Computed values

As measured, Si (Ia-3) has a volume of 18.26 Å³/atom (diffraction). Within DFT-PBEsol, Si-III is found to have an atomic volume of 18 Å3/atom.

Within DFT-PBEsol, ordered Hf0.25Zr0.75O2 (I-42m) (uniaxial strain ε = +1.5% along [110]) is found to have an a of 5.076 Å, a lattice parameter c of 10.32 Å, a volumetric mass density of 7.248 g/cc, a mean nearest-neighbour (NN) spacing of 2.067 Å, a minimum distance from Zr to its nearest neighbors of 2.066 Å and a longest Zr–X distance (X = first-shell neighbor) of 2.096 Å.

ScLaBiAlO6 (R3) (fixed ScLaBiFeO6 cell) was studied in DFT-PBEsol, where its mean nearest-neighbour (NN) spacing equals 2.062 Å and its average distance from the Al site to its 6 nearest neighbors equals 1.965 Å.

Al2B2N3P (P-6m2) was studied in PBE+D3(BJ), where its mh* (harmonic average over directions) equals 0.260 m₀.

Within DFT-PBE, Ag3SI (R3) is found to have a bulk modulus K of 41 GPa.

Within r²SCAN+rVV10, ordered InP0.5As0.25Sb0.25 (Pmm2) is found to have an atomic volume of 28 Å3/atom.

Within MACE-MPA-0 (machine-learned potential), Fe8Co7Ni (P4/mmm) is found to have an atomic volume of 12 Å3/atom.

TiO2 (C2/c) was studied in DFT-PBE, where its average distance from the Ti site to its 4 nearest neighbors equals 1.820 Å.

NbVO4 (Cmmm) (+2.25% biaxial strain in the (001) plane) was studied in DFT-PBEsol (remark: not the ground state), where its a equals 6.698 Å, its unit cell dimension b equals 6.786 Å, its lattice parameter c equals 2.892 Å, its volumetric mass density equals 5.252 g/cc, its mean nearest-neighbour (NN) spacing equals 1.977 Å and its minimum distance from O to its nearest neighbors equals 1.957 Å.

Co2Al13Cd (Amm2) (+1% isotropic strain within the (001) plane) was studied in WC, where its atomic volume equals 16 Å3/atom.

ordered PbSe0.25Te0.75 (R-3m) (uniaxial strain ε = -1.5% along [11-20]) was studied in DFT-PBE, where its atomic volume equals 34 Å3/atom.

Within PET-OMat-S (machine-learned potential), PbSi5 (C2/m) is found to have a bulk modulus K of 68 GPa.

Within DFT-PBEsol, MnPtNi6 (P4/mmm) is found to have a ΔEf of -0.1 eV/atom.

Hf5ZrN6 (P2/m) (+1% isotropic strain within the (001) plane) was studied in PET-OMat-S (machine-learned potential), where its E(ε) − E(0) equals 2.878 meV per atom and its average in-plane stress (tensile positive) equals 3.915 GPa.

Within DFT-PBE, Pd3AgSn (R3m) is found to have a lowest zone-center optical phonon frequency (negative if imaginary) of 37.85 cm-1.

Fe7Ni (P-6m2) (uniaxial strain ε = -3% along [0001]) was studied in DFT-PBEsol, where its a equals 2.446 Å, its lattice parameter c equals 15.06 Å, its volumetric mass density equals 9.569 g/cc, its mean nearest-neighbour (NN) spacing equals 2.340 Å, its minimum distance from Fe to its nearest neighbors equals 2.322 Å and its longest Fe–X distance (X = first-shell neighbor) equals 2.446 Å.